Task: estimate the hybrid DFT (HSE06) result for paratellurite (TeO2).
Answer: calculated largest eigenvalue gap in the neighborhood of the Fermi level 3.967 eV and calculated HOMO-LUMO gap 3.967 eV
Experiment gives it an optical gap of 3.69 eV (from a Tauc plot for an indirect gap, at room temperature, by diffuse reflectance, on a powder).

Task: estimate the RPBE result for M'-YTaO4 (P2/c).
Answer: calculated largest eigenvalue gap in the neighborhood of the Fermi level 4.176 eV and calculated HOMO-LUMO gap 4.176 eV
As measured, it has an optical gap of 5.1 eV (at an unstated temperature, from absorption and luminescence, on a powder).

Q: What does DFT (r2SCAN) give for B substituting for C (site 2 of 6) in ZrSiC2 (P3m1) (1 in 24)?
A: The calculated largest eigenvalue gap in the neighborhood of the Fermi level is 0.454 eV and the calculated HOMO-LUMO gap is 0.000 eV.

Task: estimate the DFT (r2SCAN) result for a neutral B-on-P antisite (B_P) in AlBNP (P3m1) (36-atom cell).
Answer: calculated largest eigenvalue gap in the neighborhood of the Fermi level 0.345 eV and calculated HOMO-LUMO gap 0.130 eV

Q: What does hybrid DFT (HSE06) give for Sc2Au2SnGe (P-4m2)?
A: The calculated largest eigenvalue gap in the neighborhood of the Fermi level is 0.395 eV and the calculated HOMO-LUMO gap is 0.395 eV.

Q: What does HSEsol give for As at the Te position (As_Te) in antifluorite Li2Te (Fm-3m) (12.5% As)?
A: The calculated largest eigenvalue gap in the neighborhood of the Fermi level is 2.563 eV and the calculated HOMO-LUMO gap is 0.000 eV.

Task: estimate the DFT (PBE) result for a neutral missing Mn atom (V_Mn) in galaxite (MnAl2O4) (28-atom cell) (remark: doubtful: the moment doesn't fit the electron count, so bands are partly filled on this k-mesh).
Answer: calculated largest eigenvalue gap in the neighborhood of the Fermi level 1.320 eV and calculated HOMO-LUMO gap 0.000 eV

Task: estimate the DFT-LDA result for Sb substituting for Cd in CdZnS2 (Cmc21) (under -2% of biaxial strain in the (10-10) plane (on the ordered crystal's own axes), 12.5% Sb).
Answer: calculated largest eigenvalue gap in the neighborhood of the Fermi level 1.339 eV and calculated HOMO-LUMO gap 0.000 eV

Q: What does DFT-LDA give for In2GaP3 (P3m1)?
A: The calculated largest eigenvalue gap in the neighborhood of the Fermi level is 0.551 eV and the calculated HOMO-LUMO gap is 0.551 eV.

Task: estimate the r2SCANh result for a neutral In-on-Al antisite (In_Al) (site 1 of 2) in In3Al2As5 (R3m) (40-atom cell).
Answer: calculated largest eigenvalue gap in the neighborhood of the Fermi level 1.166 eV and calculated HOMO-LUMO gap 1.166 eV

Q: What does DFT (PBE) give for a neutral Cd-on-S antisite (Cd_S) (site 1 of 4) in CdZn3S4 (P3m1) (32-atom cell)?
A: The calculated largest eigenvalue gap in the neighborhood of the Fermi level is 1.206 eV and the calculated HOMO-LUMO gap is 0.116 eV.
Experiment gives Cd0.25Zn0.75S (alloy, P63mc) a band gap of 3.2 eV (film, optical absorption).

Task: estimate the HSE06@PBE result for Cd at the Mg position (Cd_Mg) in Mg3NH3 (Pm-3m) (1 in 12).
Answer: calculated largest eigenvalue gap in the neighborhood of the Fermi level 3.535 eV and calculated HOMO-LUMO gap 3.535 eV

Q: What does r2SCAN+D3(BJ) give for Sb at the Ge position (Sb_Ge) in Sn2GeSiO8 (P2) (1 in 4)?
A: The calculated largest eigenvalue gap in the neighborhood of the Fermi level is 2.357 eV and the calculated HOMO-LUMO gap is 0.000 eV.

Q: What does DFT (PBEsol) give for a neutral Ga-on-Mg antisite (Ga_Mg) in spinel MgGa2O4 (28-atom cell)?
A: The calculated largest eigenvalue gap in the neighborhood of the Fermi level is 2.994 eV and the calculated HOMO-LUMO gap is 0.000 eV.

Q: What does PBEsol+D3 give for AlBAs2 (I212121)?
A: The calculated largest eigenvalue gap in the neighborhood of the Fermi level is 0.809 eV and the calculated HOMO-LUMO gap is 0.809 eV.

Q: What does HSE06@PBE give for Au at the Hg position (Au_Hg) in a sheet of HgSO4 (1 in 4) (remark: doubtful)?
A: The calculated largest eigenvalue gap in the neighborhood of the Fermi level is 1.934 eV.